Computed values

Compound  Space group  System  Method  Remark  Result  experimental value
RbKNb2O6  P4/mmm  -0.8% uniaxial strain along [001]  SevenNet-l3i5 (machine-learned potential)  -  E(ε) − E(0) 0.961 meV/atom; σ_uniaxial (tensile > 0) -2.865 GPa  -
CuGaBr₄  #10  -  PBEsol+D3(BJ)  doubtful: the gap is so narrow that the bands may be inverted  hole effective mass (harmonic mean over directions) 1.523 m_0  -
MnS  #166  -  vdW-DF-cx  -  largest atomic spin magnetic moment 4.076 μ_B  MnS (α, Fm-3m): ordered moment 5 μB (for Mn, low temperature, neutron diffraction)
CaSnZr₂O₆  #123  -  MACE-MPA-0 (machine-learned potential)  -  mean atomic volume 14.5 Å3/atom  -
TiCrP  #189  -  LDA  -  D(E) averaged from about 0.2 eV below to about 0.2 eV above E_F 0.535 states/eV per atom  -
SnI₂  -  2D form  GGA-PBE  -  conduction band minimum below the vacuum level 3.74 eV  -
HfZr₂SiO₈  #115  -  MACE-MPA-0 (machine-learned potential)  without LO-TO splitting  highest optical phonon frequency at Γ 704 cm^-1  -
HfTa₂C₃  #164  -  LDA  doubtful: it includes the strain energy of another functional's geometry  E_f -0.81 eV atom⁻¹  -
TaNbC2  P-3m1  on the lattice of TaMoC2  GGA-PBE  -  minimum optical phonon frequency ω_min at the Γ point (imaginary modes negative) -43.62 cm^-1  -
Ag₄In₄Se₇S  #160  -  SevenNet-l3i5 (machine-learned potential)  -  elastic stiffness c44 2.39 GPa  -
Ta₂O₅  #59  +2.25% isotropic strain within the (001) plane  PET-MAD-S 1.6 (machine-learned potential)  -  mean atomic volume 14.4 Å3/atom  unstrained Ta2O5 (Pmmm): volume 12.73 Å³/atom (diffraction)
HfW₂TiO₈  #65  -  LDA  -  D(E) averaged from about 0.4 eV below to about 0.4 eV above E_F 0.398 states/eV per atom  -
TiCuInAl  #99  -  PET-OMat-S (machine-learned potential)  -  mean atomic volume 16.4 Å3/atom  -
GeS  -  2D form, -1.2% in-plane biaxial strain  revPBE  -  hole effective mass (harmonic mean over directions) 0.720 m_0; E(ε) − E(0) 1.814 meV/atom; average in-plane stress σ_2D (+ tensile, − compressive) -0.468 N/m  -
As₄S₃Se₃  -  2D form, +2% in-plane biaxial strain  GGA-PBE  -  E(ε) − E(0) 3.341 meV/atom; average in-plane stress σ_2D (+ tensile, − compressive) 0.908 N/m  -
MgZnW₂O₈  #3  -  HSE06@PBE  -  computed band-gap energy 4.88 eV  -